Computed values

1. CdZnS2 (11-20) surface in No. 156, slab thickness = 3.9 Å: PBE0@PBE theoretical E_g (direct) 4.482 eV
2. thortveitite-type In2Ge2O7 (110) surface in No. 12, slab thickness = 15.9 Å: HSE06@PBE theoretical E_g (direct) 3.347 eV; vs measured: bulk In2Ge2O7 (C2/m): band gap = 4.43 eV
3. YPtSb in F-43m, (110) surface, 4.6 Å film: r²SCAN theoretical E_g (direct) 0.240 eV; vs measured: bulk YPtSb (F-43m): band gap = 0.16 eV (high-temperature resistivity)
4. GeSc2Se2Te2 (100) surface in No. 44, slab thickness = 5.6 Å: HSE06 theoretical E_g (direct) 1.721 eV
5. Pb5SSe2Te2 in No. 160: PW91 theoretical E_g (direct) 0.546 eV
6. rhombohedral Sb2Se3, two-dimensional crystal, 3 monolayers: PBE+D4 theoretical E_g (direct) 0.185 eV; vs measured: bulk Sb2Se3 (phase not stated): smallest direct gap = 1.17 eV (polycrystal, stoichiometric)
7. Si (001) surface, d_slab = 9.6 Å, hydrogen termination: HSEsol theoretical E_g (direct) 1.939 eV; vs measured: bulk Si (Fd-3m): smallest direct gap = 3.4 eV (298 K, at Γ)
8. rhombohedral NaNbO3 in No. 161: PBE0@PBE theoretical E_g (direct) 5.266 eV; vs measured: NaNbO3 (Pbcm): smallest direct gap = 4.45 eV (295 K, spectroscopic ellipsometry)
9. Ga3AlN4 (11-20) surface in No. 156, slab thickness = 6.3 Å: HSE06@PBE theoretical E_g (direct) 3.325 eV; vs measured: Ga3AlN4 (alloy, P63mc): band gap = 3.95 eV (film, 106 nm, 300 K, spectroscopic ellipsometry)
10. BiAsO4 in I41/a: HSE06 theoretical E_g (direct) 4.384 eV
11. zinc-blende SiGe (110) surface in No. 216, d_slab = 7.9 Å, hydrogen termination: HSE06@PBE theoretical E_g (direct) 1.849 eV
12. cubic BaF2 in Fm-3m: HSE06@PBE theoretical E_g (direct) 8.758 eV; vs measured: smallest direct gap = 11.0 eV (fluorite, single crystal, Γ15-Γ1 interband transition, above exciton peak, reflection spectra)
13. SnPtS2Se2 in No. 10, two-dimensional crystal, 1-layer: GLLB-SC theoretical E_g (direct) 2.347 eV
14. Hf3TiS8 in No. 164, two-dimensional crystal, 2 monolayers: r²SCAN theoretical E_g (direct) 0.914 eV
15. H-LaBO3 (010) surface in No. 11, slab thickness = 7.7 Å: PBE theoretical E_g (direct) 3.702 eV
16. CdTeMoO6 in No. 113, two-dimensional crystal, 2 monolayers: SCAN theoretical E_g (direct) 3.484 eV; vs measured: bulk CdTeMoO6 (tetragonal, P-421m): band gap = 3.59 eV
17. In2Ga3As4Sb (010) surface in No. 8, slab thickness = 4.2 Å: revTPSS theoretical E_g (direct) 1.667 eV
18. CaCd2Sb2 in P-3m1: HSE06@PBE (remark: doubtful: the step to a band edge, which was taken from another method's bands, may not hold here) theoretical E_g (direct) 0.649 eV
19. ZrTiO4 in No. 119: HSE06 theoretical E_g (direct) 4.095 eV; vs measured: ZrTiO4 (alloy, Pbcn): band gap = 3.65 eV (diffuse reflectance at room temperature)
20. CdI2 in No. 160, two-dimensional crystal, 1-layer: HSE06+D3(BJ) theoretical E_g (direct) 3.674 eV; vs measured: CdI2 (P63mc): smallest direct gap = 3.8 eV (at an unstated temperature, by optical reflectivity, on a single crystal)
21. Al5InAs6 in No. 8: PBE theoretical E_g (direct) 1.526 eV
22. Ga2AlNP2 (010) surface in No. 8, slab thickness = 5.5 Å: PBE0@PBE theoretical E_g (direct) 2.445 eV
23. zinc-blende GaN (110) surface, slab thickness = 4.8 Å: HSE06@PBE theoretical E_g (direct) 2.814 eV; vs measured: bulk GaN (zincblende, F-43m): band gap = 3.23 eV (direct, modulated photoreflectance)
24. α-Bi2Se3: PBE+D3(BJ) (remark: doubtful: the gap is so narrow that the bands may be crossed or inverted) theoretical E_g (direct) 0.123 eV; vs measured: band gap = 0.27 eV (tetradymite, 298 K)
25. InGaAlN3 (010) surface in No. 8, slab thickness = 8.1 Å: HSE06@PBE theoretical E_g (direct) 2.396 eV
26. BaYbPBr (11-20) surface in No. 160, slab thickness = 4.4 Å: HSEsol (remark: 4f levels left out) theoretical E_g (direct) 1.897 eV
27. cotunnite-type BaCl2 (001) surface, slab thickness = 18.7 Å: PBE0@PBE theoretical E_g (direct) 7.122 eV
28. Ga2AlN3 (010) surface in No. 44, slab thickness = 4.8 Å: r²SCAN theoretical E_g (direct) 2.262 eV; vs measured: Ga2AlN3 (alloy, P63mc): band gap = 4.09 eV (film, photoluminescence peak)
29. CuPt-ordered In2PAs in No. 160: rSCAN theoretical E_g (direct) 0.428 eV
30. Sc2Ge2Se5 in No. 164, two-dimensional crystal, 1-layer: PBEsol theoretical E_g (direct) 0.967 eV
31. h-ScN (11-20) surface in No. 194, slab thickness = 9.2 Å: LDA theoretical E_g (direct) 0.705 eV; vs measured: bulk ScN (rock-salt, Fm-3m): smallest direct gap = 2.1 eV
32. AlGaCl6 in No. 5, two-dimensional crystal, 1-layer: PBE0@PBE theoretical E_g (direct) 6.149 eV